{"compound": "AlIn2ScO6", "space_group": "R3", "method": "DFT (PBE)", "unit cell dimension a [Å]": 5.342, "c-axis length [Å]": 14.18, "mass per unit volume [g/cc]": 5.651, "average nearest-neighbor distance [Å]": 2.008}
{"compound": "ordered Pd2Ge0.5Si0.5", "space_group": "C2/m", "system": "-3.6% biaxial strain in the (001) plane", "method": "DFT (PBEsol)", "unit cell dimension a [Å]": 6.939, "b-axis length [Å]": 3.795, "c-axis length [Å]": 7.442, "mass per unit volume [g/cc]": 9.540, "average nearest-neighbor distance [Å]": 2.418, "distance from palladium to the closest atom in its first coordination shell [Å]": 2.400}
{"compound": "hcp Cu", "experimental value": "Cu (fcc, Fm-3m): density = 8.93 g/cm³", "method": "DFT (PBE)", "unit cell dimension a [Å]": 2.571, "c-axis length [Å]": 4.195, "mass per unit volume [g/cc]": 8.788, "average nearest-neighbor distance [Å]": 2.569}
{"compound": "ordered Ba0.5Sr0.5RuO3", "space_group": "Amm2", "method": "DFT (PBEsol)", "unit cell dimension a [Å]": 7.450, "b-axis length [Å]": 3.240, "c-axis length [Å]": 10.28, "mass per unit volume [g/cc]": 7.000, "average nearest-neighbor distance [Å]": 2.106}
{"compound": "Ni6FeMn", "space_group": "P4/mmm", "method": "DFT (PBE)", "unit cell dimension a [Å]": 5.027, "c-axis length [Å]": 3.561, "mass per unit volume [g/cc]": 8.542, "average nearest-neighbor distance [Å]": 2.499, "distance from iron to the closest atom in its first coordination shell [Å]": 2.503, "largest Fe–ligand distance in the first coordination shell [Å]": 2.513}
{"compound": "Heusler AuCuZn2", "space_group": "Fm-3m", "system": "+2% uniaxial strain along [111]", "experimental value": "unstrained AuCuZn2 (Cu2MnAl type, Fm-3m): a = 6.112 Å", "method": "DFT (PBE)", "unit cell dimension a [Å]": 6.176, "mass per unit volume [g/cc]": 11.04, "average nearest-neighbor distance [Å]": 2.654, "distance from gold to the closest atom in its first coordination shell [Å]": 2.666, "largest Au–ligand distance in the first coordination shell [Å]": 2.699}
{"compound": "β-SnF2", "system": "-2% uniaxial strain along [100]", "experimental value": "SnF2 (P212121): a = 4.989, b = 5.139, c = 8.478 Å (powder, diffraction, on the paper's own axes); unstrained SnF2 (monoclinic, C2/c): density = 4.87 g/cm³ (single crystal)", "method": "rev-vdW-DF2", "unit cell dimension a [Å]": 4.578, "b-axis length [Å]": 5.441, "c-axis length [Å]": 8.234, "mass per unit volume [g/cc]": 5.074, "average nearest-neighbor distance [Å]": 2.148, "distance from tin to the closest atom in its first coordination shell [Å]": 2.142}
{"compound": "ordered PbZr0.5Ti0.5O3", "space_group": "Imm2", "method": "DFT (PBE)", "unit cell dimension a [Å]": 5.806, "b-axis length [Å]": 8.098, "c-axis length [Å]": 5.917, "mass per unit volume [g/cc]": 7.753, "average nearest-neighbor distance [Å]": 2.039}
{"compound": "In2AsSb", "space_group": "P3m1", "method": "DFT (PBE)", "unit cell dimension a [Å]": 4.525, "c-axis length [Å]": 7.450, "mass per unit volume [g/cc]": 5.358, "average nearest-neighbor distance [Å]": 2.734, "distance from indium to the closest atom in its first coordination shell [Å]": 2.689, "largest In–ligand distance in the first coordination shell [Å]": 2.878}
{"compound": "ordered Ga0.5Al0.5BN2", "space_group": "Cm", "system": "+1.2% biaxial strain in the (001) plane", "method": "DFT (PBEsol)", "unit cell dimension a [Å]": 10.64, "b-axis length [Å]": 2.860, "c-axis length [Å]": 5.007, "mass per unit volume [g/cc]": 4.304, "average nearest-neighbor distance [Å]": 1.673, "distance from nitrogen to the closest atom in its first coordination shell [Å]": 1.515}
{"compound": "ordered SrZr0.5Hf0.5O3", "space_group": "Fm-3m", "method": "DFT (r2SCAN)", "unit cell dimension a [Å]": 8.256, "mass per unit volume [g/cc]": 6.385, "average nearest-neighbor distance [Å]": 2.228}
{"compound": "In3PAsSb", "space_group": "Imm2", "system": "+1.5% biaxial strain in the (100) plane", "method": "DFT (PBE)", "unit cell dimension a [Å]": 4.389, "b-axis length [Å]": 4.498, "c-axis length [Å]": 19.03, "mass per unit volume [g/cc]": 5.056, "average nearest-neighbor distance [Å]": 2.695, "distance from antimony to the closest atom in its first coordination shell [Å]": 2.833}